Calculated properties

In experiments on V2O5 (Pmmn), the optical gap is 2.47 eV (orthorhombic alpha-V2O5, powder, UV-Vis absorption). With DD-PBE0, we obtain for alpha-V2O5 [Pmmn] a theoretical largest eigenvalue gap in the neighborhood of the Fermi level of 3.247 eV and a theoretical electronic gap between occupied and empty levels of 3.247 eV.
With DFT (PBEsol), we obtain for a P-on-N substitution in B1 CeN (with 25% phosphorus) a cell parameter a of 5.200 angstrom, a mean distance between the dopant and its 6 nearest neighbours of 2.600 angstrom and a ΔV_atom/V_atom of 13.25 %.
With hybrid DFT (HSE06), we obtain for MnO₆PdPt [P312] a maximum local spin moment of 2.726 Bohr magnetons.
Calculations on a neutral Hf monovacancy (site 3 of 3) in As₂Hf₃Sb₂Zr [P3m1] (32 atoms/cell) with DFT (r2SCAN) yield a mean outward NN displacement Δr around the defect of -0.070 angstrom and a largest displacement of a host atom of 0.084 angstrom.
Calculations on the (0 1 0) surface of SbZr [Cmcm] (5.2 Å thick film) with DFT (PBEsol) yield an electronic density of states near the Fermi level (within about 0.2 eV) of 0.911 states/eV per atom.
Calculations on P substituting for C (next to 6 Ta) in Zr2Ta2MoC5 [Cm] (1 in 15) with DFT (PBEsol) yield an electronic density of states near the Fermi level (within about 0.4 eV) of 0.345 states/eV per atom.
With DFT (PBEsol), we obtain for a (101) film of CuNb₂ (thickness ≈ 8 Å) an electronic density of states near the Fermi level (within about 0.2 eV) of 1.262 states/eV per atom.
With DFT (r2SCAN), we obtain for a (10-10) film of CoGeSc (slab thickness of about 11 Å, indexed in the ordered cell, Sc atoms nearest the surface replaced with Ti) (remark: doubtful) a work function φ of 4.04 eV.
Calculations on S₂Se₂SiSn [P1] with SCAN yield a hole effective mass (harmonic mean over directions) of 0.561 m_0.
With r2SCAN+SOC, we obtain for the (1 0 1) surface of AgCa₅Pd₄ [P4/mmm] (3.4 Å thick film) (remark: doubtful) an electronic density of states near the Fermi level (within about 0.2 eV) of 0.510 states/eV per atom.
Calculations on a neutral Mo monovacancy (14-fold site) in Ge₆Hf₅Mo₅ [P321] (32 atoms/cell) with DFT (LDA) yield an electronic density of states near the Fermi level (within about 0.4 eV) of 0.668 states/eV per atom.
Calculations on an Os-on-Ru substitution in La₃Ru [Pnma] (on 1 of 8 sublattice sites) with DFT (PBEsol) yield an electronic density of states near the Fermi level (within about 0.4 eV) of 1.133 states/eV per atom.
Calculations on a neutral S antisite on the Au site in AuNaO₈S₂ [P2₁/c] (48-site supercell, all Δμ = 0 relative to the elemental phases) with WC (remark: doubtful: it includes the strain energy of another functional's geometry) yield a formation energy E_f of 0.46 eV.
With DFT (PBEsol), we obtain for a neutral Sb monovacancy (5-fold site) in AgBaCuSb₂ [P4/nmm] (30-site supercell, all Δμ = 0 relative to the elemental phases) a formation energy E_f of 2.33 eV.
Calculations on a Ge-on-Si substitution in Cu₂Si₂Sm [C2/m] (on 1 of 12 sublattice sites) with DFT (PBEsol) yield an electronic density of states near the Fermi level (within about 0.4 eV) of 1.661 states/eV per atom, a total spin magnetic moment of the cell of 0.029 Bohr magnetons and a maximum local spin moment of 5.465 Bohr magnetons.
Calculations on HfI₄ [P1̄] with DFT (LDA) yield a theoretical largest eigenvalue gap in the neighborhood of the Fermi level of 1.976 eV and a theoretical electronic gap between occupied and empty levels of 1.976 eV.